Calculated properties

K2FeF5 in #123 | HSE06 | calculated band gap 4.76 eV
bcc Fe in Im-3m, spins parallel | WC | calculated band gap 0.00 eV [lab value: Fe (Im-3m): band gap 0 eV (a metal, no gap)]
Hf3Ru2Fe in P4/mmm, at 12 GPa | SCAN+rVV10 | calculated band gap 0.00 eV
Ni12InSi3 in #123 | optB86b-vdW | calculated band gap 0.00 eV
CIF3 in #36, (010) plane strained biaxially by -0.75% | TASK | calculated band gap 4.49 eV
LiCoN in #31, (010) plane strained biaxially by +3% | r²SCAN | calculated band gap 0.00 eV
HfPdSi in #62, under biaxial strain of +3% in the (001) plane, other dimensions fixed | GGA-PBEsol | calculated band gap 0.00 eV
ScAuAl in #190, (10-10) plane strained biaxially by +0.8% | HSE06 | calculated band gap 0.00 eV